InBaF3 (space group Pm-3m, no. 221); SevenNet-0 (machine-learned potential) (remark: without LO-TO splitting); highest-frequency Γ mode without LO–TO splitting: 111 1/cm
ThGd (space group Pm-3m); DFT (PBEsol) (remark: not the ground state; without LO-TO splitting); highest-frequency Γ mode without LO–TO splitting: 98 1/cm
MgCdZn4O6 (space group P3m1, no. 156); MACE-MPA-0 (machine-learned potential) (remark: without LO-TO splitting); highest-frequency Γ mode without LO–TO splitting: 557 1/cm
ordered Sn0.25Si0.25Ge0.5 (space group I-42d, no. 122), -1% [001] uniaxial strain; DFT (PBE) (remark: without LO-TO splitting); highest-frequency Γ mode without LO–TO splitting: 375 1/cm
ZrSi5C3Ge3 (space group P3m1, no. 156); PET-OMAD-S (machine-learned potential) (remark: without LO-TO splitting); highest-frequency Γ mode without LO–TO splitting: 756 1/cm
tellurium-I, biaxial ε∥ = -1%, (0001) plane; PBE+D3+SOC (remark: without LO-TO splitting); highest-frequency Γ mode without LO–TO splitting: 119 1/cm [experimental value: unstrained Te (trigonal, P3121): highest zone-centre phonon 140 cm⁻¹ (300 K, Raman scattering)]
zinc blende cadmium telluride (space group F-43m, no. 216), -0.5% [111] uniaxial strain; bond-order (force field) (remark: without LO-TO splitting); highest-frequency Γ mode without LO–TO splitting: 185 1/cm [experimental value: unstrained CdTe (F-43m): highest zone-centre phonon 141 cm⁻¹ (Raman scattering)]
TaPbS2 (space group P63/mmc); DFT (PBE) (remark: without LO-TO splitting); highest-frequency Γ mode without LO–TO splitting: 376 1/cm
bronze-phase titania, external pressure of 2 GPa; PET-OMat-S (machine-learned potential) (remark: without LO-TO splitting); highest-frequency Γ mode without LO–TO splitting: 833 1/cm [experimental value: TiO2 (C2/m): highest zone-centre phonon 857 cm⁻¹ (nanostructure, Raman spectroscopy)]
dhcp copper; DFT-LDA (remark: without LO-TO splitting); highest-frequency Γ mode without LO–TO splitting: 289 1/cm
Ge2COS (space group Cc); MACE-MPA-0 (machine-learned potential) (remark: without LO-TO splitting); highest-frequency Γ mode without LO–TO splitting: 750 1/cm
GeSi2 (space group P3m1), -1.6% biaxial strain in the (11-20) plane; Tersoff (force field) (remark: without LO-TO splitting); highest-frequency Γ mode without LO–TO splitting: 533 1/cm
NbW (space group Cmmm, no. 65); PET-OMat-S (machine-learned potential) (remark: without LO-TO splitting); highest-frequency Γ mode without LO–TO splitting: 218 1/cm
Sn3S2Se (space group P-3m1); DFT (PBE) (remark: without LO-TO splitting); highest-frequency Γ mode without LO–TO splitting: 217 1/cm
CsS2O6 (space group Fd-3m, no. 227); MACE-MPA-0 (machine-learned potential) (remark: without LO-TO splitting); highest-frequency Γ mode without LO–TO splitting: 702 1/cm
Ba2H3NS6 (space group P-62m, no. 189); r2SCAN meta-GGA (remark: without LO-TO splitting); highest-frequency Γ mode without LO–TO splitting: 2637 1/cm
ZrRu3C (space group Pm-3m, no. 221), external pressure of 4 GPa; DFT (PBEsol) (remark: without LO-TO splitting); highest-frequency Γ mode without LO–TO splitting: 564 1/cm
Cs3AgO (space group P63/mmc, no. 194), biaxial ε∥ = -3%, (10-10) plane; DFT (PBEsol) (remark: without LO-TO splitting); highest-frequency Γ mode without LO–TO splitting: 330 1/cm
lithium arsenide (space group Fm-3m, no. 225); PET-OMat-S (machine-learned potential) (remark: without LO-TO splitting); highest-frequency Γ mode without LO–TO splitting: 377 1/cm
cuprite copper(I) oxide, biaxial ε∥ = +2.4%, (001) plane; DFT (PBEsol) (remark: without LO-TO splitting); highest-frequency Γ mode without LO–TO splitting: 661 1/cm [experimental value: unstrained Cu2O (cuprite, Pn-3m): highest zone-centre phonon 605 cm⁻¹ (single crystal, infrared reflectance with Kramers-Kronig transformation)]
dhcp aluminum (space group P63/mmc, no. 194); WC (remark: without LO-TO splitting); highest-frequency Γ mode without LO–TO splitting: 326 1/cm
MnCdZn2O4 (space group P3m1, no. 156); PET-OMat-S (machine-learned potential) (remark: without LO-TO splitting); highest-frequency Γ mode without LO–TO splitting: 535 1/cm
B2 ScRu (space group Pm-3m, no. 221), -3% [110] uniaxial strain; DFT (PBEsol) (remark: without LO-TO splitting); highest-frequency Γ mode without LO–TO splitting: 233 1/cm
TaW (space group Cmmm, no. 65), +1.5% [100] uniaxial strain; DFT (PBEsol) (remark: without LO-TO splitting); highest-frequency Γ mode without LO–TO splitting: 197 1/cm